DFT results

Task: estimate the GGA-PBEsol result for AlBNSb (space group Cm) (uniaxially strained by -1.5% along [010]).
Answer: calculated bandgap 0.00 eV

Task: estimate the PET-OMat-S (machine-learned potential) result for V4CN3 (space group Pm-3m) (at 7.5 GPa).
Answer: volume per atom 8.6 Å³ per atom

Task: estimate the HSE06@PBE result for GeSi2O6 (space group C222).
Answer: calculated bandgap 6.72 eV

Task: estimate the LDA result for Fe2Mn2PdNi (space group Cm) (at the lattice parameters of Fe2Pt2PdNi) (remark: doubtful).
Answer: N(E) within ~0.2 eV of EF 1.665 states/eV per atom, near-EF spin polarization 9.11 % and largest single-site spin moment (m_max) 2.616 μB

Q: What does r²SCAN give for paraelectric strontium bismuth tantalum oxide (space group I4/mmm)?
A: The volume per atom is 13.5 Å³ per atom.
In experiments on SrBi2Ta2O9 (I4/mmm), the volume is 13.85 Å³/atom (diffraction).

Task: estimate the r²SCAN result for ScCd2VO6 (space group Cmc21).
Answer: largest single-site spin moment (m_max) 0.000 μB

Task: estimate the GGA-PBEsol result for lanthanum yttriate (space group P3m1) (7.5 GPa).
Answer: lattice parameter along the a axis 3.742 Å, c-axis lattice parameter 5.722 Å, ρ_calc 6.601 g/cc, mean distance to the closest neighbouring atom 2.279 Å, minimum distance from O to its nearest neighbors 2.174 Å and longest O bond length in the first coordination shell 3.023 Å

Q: What does SevenNet-0+D3(BJ) (machine-learned potential) give for ordered LiGa0.5Al0.5O2 (space group C2221) (remark: without LO-TO splitting)?
A: The maximum zone-center phonon frequency (no LO-TO splitting) is 789 cm⁻¹.

Q: What does GGA-PBEsol give for L10 CoPt (space group P4/mmm) (6 GPa)?
A: The magnetization M is 1.09 μB per atom.
Experiment gives CoPt (P4/mmm) at ambient pressure a net moment of 1.2 μB/atom.

Q: What does MACE-MPA-0 (machine-learned potential) give for LuTaO4 (space group P21)?
A: The volume per atom is 11.8 Å³ per atom.
Experiment gives LuTaO4 (P2/c) a volume of 11.92 Å³/atom (diffraction).

Task: estimate the PBE+U result for CuFeNbO4 (space group P4322).
Answer: calculated gap between occupied and unoccupied bands at the sampled k-points (may overestimate the band gap, reported as 0 below 0.1 eV) 0.84 eV

Q: What does GGA-PBEsol give for Cu2HgSiTe4 (space group C2)?
A: The relative energy vs. I-42m ordering is 17.60 meV atom⁻¹.

Q: What does r²SCAN give for Hf3SnO8 (space group Cmmm)?
A: The softest optical mode frequency at q = 0 (negative if unstable) is -278.9 cm⁻¹.

Q: What does PET-MAD-S 1.6 (machine-learned potential) give for KYS2 (space group R-3m)?
A: The K0 is 46 GPa.

Task: estimate the LDA result for Cd3ZnSe4 (space group P-43m).
Answer: volume per atom 26.1 Å³ per atom

Task: estimate the GGA-PBEsol result for Pb4SnSeTe4 (space group Imm2) (remark: doubtful: it includes the strain energy of another functional's geometry).
Answer: formation energy -0.35 eV/atom

Task: estimate the r2SCAN+rVV10 result for tantalum monophosphide (space group P-6m2).
Answer: N(E) within ~0.2 eV of EF 0.138 states/eV per atom

Q: What does MACE-MPA-0 (machine-learned potential) give for RuCo3Si4 (space group R3) (biaxial ε∥ = +4.5%, (10-10) plane)?
A: The ΔE vs. the undeformed cell is 53.52 meV atom⁻¹ and the average in-plane stress (tensile positive) is 15.10 GPa.

Task: estimate the LDA result for CuBiAsCl (space group R3m) (4 GPa).
Answer: calculated minimum direct band gap 0.860 eV

Q: What does revPBE give for cubic strontium zirconium trioxide (space group Pm-3m)?
A: The calculated bandgap is 3.33 eV.

Q: What does GGA-PBE give for Cr6Ru4Ni2B (space group Fd-3m)?
A: The magnetization M is 0.00 μB per atom.

Q: What does GGA-PBEsol give for Li2MnCoAs2 (space group P-4m2) (biaxial ε∥ = +1.2%, (001) plane) (remark: doubtful)?
A: The magnetization M is 0.24 μB per atom.

Task: estimate the GGA-PBEsol result for WCo3GeSi3 (space group R3).
Answer: ρ_calc 8.891 g/cc, mean distance to the closest neighbouring atom 2.322 Å, lattice parameter along the a axis 6.418 Å, c-axis lattice parameter 8.128 Å and average nearest-neighbor distance at the 13-coordinate W site 2.648 Å

Q: What does HSE06@PBE give for an isolated sheet of Sn2SO (ε_biax = +1% in plane) (remark: doubtful)?
A: The electron affinity (EA) is 3.36 eV.

Task: estimate the rSCAN result for aluminium diboride (space group P6/mmm) (under biaxial strain of +2.25% in the (10-10) plane, other dimensions fixed) (remark: doubtful).
Answer: N(E) within ~0.2 eV of EF 0.122 states/eV per atom

Q: What does GGA-PBEsol give for Pb3Se2Te (space group P-3m1) (biaxial ε∥ = -1.5%, (0001) plane)?
A: The softest optical mode frequency at q = 0 (negative if unstable) is 45.26 cm⁻¹.

Q: What does GGA-PBE give for LaF3 (space group Pnma) (+1% uniaxial strain along [100])?
A: The softest optical mode frequency at q = 0 (negative if unstable) is 74.12 cm⁻¹.

Task: estimate the MACE-MPA-0 (machine-learned potential) result for YAl3O6 (space group R3) (-3.6% uniaxial strain along [0001]).
Answer: volume per atom 9.7 Å³ per atom

Task: estimate the r²SCAN result for SnSi2O6 (space group C222) (-1.5% biaxial strain in the (100) plane).
Answer: me* 0.63 m_e

Task: estimate the SevenNet-l3i5 (machine-learned potential) result for HfZnO3 (space group R32).
Answer: volume per atom 12.0 Å³ per atom

Q: What does GGA-PBE give for wurtzite aluminium nitride?
A: The me* is 0.30 m_e.

Q: What does PBEsol+U give for perovskite rubidium trifluoromanganate?
A: The largest single-site spin moment (m_max) is 4.639 μB.